Y2Ge2O7 (P41212): calculated and measured properties

Volume
- calculated, HSE06: 13.07 Å³/atom
- calculated, r2SCAN: 13.1 Å³/atom
- calculated, HSEsol: 12.77 Å³/atom
- expt.: 13.01 Å³/atom (295 K, diffraction)